Crystal & Space group & System & measured & Functional & Remark & Theoretical VBM–CBM gap [eV] \\
\hline
wurtzite InP & - & uniaxial strain ε = +3.6% along [0001] & InP (wurtzite, P63mc): band gap 1.49 eV (nanostructure, 10 K, transient Rayleigh scattering) & DFT (PBEsol) & - & 0.34 \\
orthorhombic Ge1 Ni1 Pd1 Si1 & Pmc21 & +2% equibiaxial strain in (001), other strain components zero & - & DFT (LDA) & - & 0.00 \\
monoclinic Ge3 S1 Se3 Sn1 & Pm & uniaxial strain ε = +1.2% along [010] & - & HSE06@PBE & - & 1.20 \\
MgZn4O5 & P3m1 & +1% biaxial strain in the (0001) plane & Zn0.8Mg0.2O (alloy, wurtzite, P63mc): optical gap 3.75 eV (film, 300 K, nominal composition, Mg fraction 0.1725 by EDX, Tauc plot of absorption) & DFT (PBEsol) & - & 0.91 \\
Sn8STe7 & Pmmm & - & - & hybrid DFT (HSE06) & doubtful: the step to a band edge, which was taken from another method's bands, may not hold here & 0.00 \\
orthorhombic Ag12 Au1 In3 & Pmmm & uniaxial strain ε = +1.6% along [010] & - & WC & - & 0.00 \\
orthorhombic Co1 Si1 V1 & Pnma & -3% equibiaxial strain in (100), other strain components zero & - & DFT (PBE) & - & 0.00 \\
SnCSi6 & P-42m & -0.5% biaxial strain in the (001) plane & - & LAK & - & 0.17 \\
tetragonal Hf1 Mo1 O5 & I4mm & using the WMoO5 cell parameters & - & DFT (LDA) & - & 1.02 \\
Hf2TiWSi8 & C222 & +1.12% shear strain between [001] and [100] & - & DFT (PBE) & - & 0.00 \\
rhombohedral As1 Br1 Mg2 & R3m & at p = 8 GPa & - & PBE+D3(BJ) & - & 0.43 \\
orthorhombic Cd1 Cl1 Sb1 Sn1 & Amm2 & - & - & DFT (PBE) & - & 0.00 \\
trigonal Cd1 Mg1 Se1 Te1 & P3m1 & - & - & PBE0@PBE & - & 2.34 \\
hexagonal Cu6 Ge1 Zn1 & P-6m2 & (0001)-plane biaxial strain: +0.8% & - & DFT (PBEsol) & - & 0.00 \\
rhombohedral Ca1 F4 Sr1 & R-3m & (0001)-plane biaxial strain: -1.5% & - & B3LYP & - & 9.48 \\
trigonal Ge1 Mg1 N2 & P3m1 & at p = 4 GPa & Ge1 Mg1 N2 (Pna21): band gap 4.28 eV (film, optical transmittance) & GW (G0W0 from PBE) & - & 1.54 \\
beta-Si3N4 & - & - & Si3N4 (amorphous): band gap 5.0 eV (stoichiometric) & DFT (r2SCAN) & - & 4.99 \\
monoclinic Ge1 O4 Si1 & C2 & (001)-plane biaxial strain: -3% & - & hybrid DFT (HSE06) & - & 6.30 \\
tetragonal CsPbI3 & - & (001)-plane biaxial strain: +1% & - & DFT (PBE) & - & 1.65 \\
wurtzite InAs & P63mc & - & InAs (wurtzite, P63mc): band gap 0.48 eV (nanostructure, 10 K, polarized photocurrent spectroscopy) & HSE03 & - & 0.27 \\
ferroelectric LiNbO3 & - & uniaxial strain ε = -2% along [1-100] & unstrained LiNbO3 (R3c): band gap 4.0 eV (approximate) & HSE06@PBE & - & 5.51 \\
trigonal As1 O6 Pb1 Sb1 & P-31c & (0001)-plane biaxial strain: -2.4% & - & HSE06@PBE & - & 3.66 \\
Li2BeSiO4 & Pc & +2.25% uniaxial strain along [010] & - & optB88-vdW & - & 5.87 \\
HfTaSe4 & P2/m & -1.2% biaxial strain in the (100) plane & - & LAK & - & 0.00 \\